When Re4SeTe7 in P3m1 is calculated with rev-vdW-DF2, the magnetic moment is 0.1 μB per atom.
We ran PBEsol on CuAl₂Se₄ in Fd3̄m, No. 227 (using the CuCr₂Se₄ cell parameters) (remark: doubtful) and found that its density of states within about 0.4 eV of the Fermi level is 0.444 states/eV per atom.
We ran PBEsol on NiO in R3̄m, No. 166 (under uniaxial strain of -2.4% in the [0001] direction) and found that its mean transverse strain is 0.908 %.
We ran PBEsol on Pt₂Si in P6̄2m, No. 189 (-1.2% biaxial strain parallel to (0001)) and found that its volume is 14 Å³ per atom. Measurements on unstrained Pt2Si (I4/mmm) find a volume of 15.49 Å³/atom (diffraction).
We ran vdW-DF2 on Zr₂Nb₃C₂N₃ in R3m, No. 160 (at 6 gigapascals) and found that its computed band gap is 0.0 eV.
We ran SevenNet-l3i5 (machine-learned potential) on Na₂MnCl₄ in Pbam, No. 55 (under uniaxial strain of +1.5% in the [001] direction) and found that its volume is 23 Å³ per atom. Experimentally, unstrained Na2MnCl4 (Pbam) has a volume of 22.66 Å³/atom (diffraction).
We ran vdW-DF on CuO₂ in Cmcm, No. 63 and found that its formation energy is -0.2 eV per atom.
We ran PBE+U on PbTiO₂Se in P4/mmm, No. 123 (using the PbTiO₂S cell parameters) (remark: doubtful: the gap is so narrow that the bands may be crossed or inverted) and found that its computed smallest direct gap is 0.103 eV.
We ran PBE on O3-type NaCoO₂ (at 15 gigapascals) (remark: doubtful) and found that its electron effective mass is 1.14 electron masses.
When CoZnO2 in P3m1 (-3% biaxial strain in the (0001) plane) is calculated with LDA (remark: not the ground state), the magnetic moment is 0.7 μB per atom.
We ran PBE on BaCo₄P₁₂ in Im3̄, No. 204 and found that its volume is 14 Å³ per atom.
We ran PET-MAD-S 1.6 (machine-learned potential) on MgSiAs₂ in Pna2₁, No. 33 (remark: without LO-TO splitting) and found that its highest zone-center phonon is 400 cm⁻¹.
We ran PET-MAD-S 1.6 (machine-learned potential) on CaZnPt₂F₁₂ in P1̄, No. 2 and found that its bulk modulus is 31 GPa.
When Rb₃TaNb₂O₉ in Cm, No. 8 is calculated with PBEsol, the mean distance from the Rb site to its 12 nearest neighbours is 2.866 Å.
We ran mBJ on MgCdGeSiO₆ in R3, No. 146 (-3% biaxial strain parallel to (0001)) and found that its electron effective mass is 0.41 electron masses.
When In₂Ga₄As₅Sb in P3m1, No. 156 (under uniaxial strain of -1% in the [112̄0] direction) is calculated with PBEsol, the energy relative to the unstrained cell is 0.755 meV/atom and the uniaxial stress, positive in tension is -0.879 GPa.
When MnCoNi₂ in Pmmm, No. 47 is calculated with PBEsol, the lattice constant a is 2.461 Å, the lattice constant b is 3.505 Å, the lattice constant c is 4.939 Å, the density is 9.013 g/cm³, the mean distance to the nearest neighbour is 2.438 Å and the shortest distance from Co to its first shell of neighbours is 2.459 Å.
When LiRh₂As in Fm3̄m, No. 225 (at 6 gigapascals) is calculated with PBEsol, the volume is 12 Å³ per atom.
When a sheet of GeSSe (+3% biaxial strain in its plane) is calculated with LAK (remark: doubtful), the ionization energy is 6.9 eV.
We ran PBEsol on InPb in Pm-3m and found that its density of states within about 0.2 eV of the Fermi level is 0.503 states/eV per atom and its mean Fermi velocity is 13.00 10⁵ m/s.
When cubic perovskite LaTiO₃ (+2.4% biaxial strain parallel to (001)) is calculated with r2SCAN+rVV10, the density of states within about 0.2 eV of the Fermi level is 0.415 states/eV per atom and the mean in-plane stress, positive in tension is 7.961 GPa.
When Au₆AsPO₈ in P23, No. 195 is calculated with PBEsol, the density is 10.50 g/cm³, the mean distance to the nearest neighbour is 1.904 Å, the lattice constant a is 6.073 Å and the mean distance from the Au site to its 4 nearest neighbours is 2.357 Å.
When WMoAgAl₅ in P4/mmm, No. 123 is calculated with EAM (force field) (remark: without LO-TO splitting), the highest zone-center phonon is 265 cm⁻¹.
We ran PBEsol on Hf3As2S3 in P-62m and found that its density is 8.220 g/cm³, its mean distance to the nearest neighbour is 2.556 Å, its lattice constant a is 7.095 Å, its lattice constant c is 3.622 Å and its mean distance from the As site to its 6 nearest neighbours is 2.831 Å.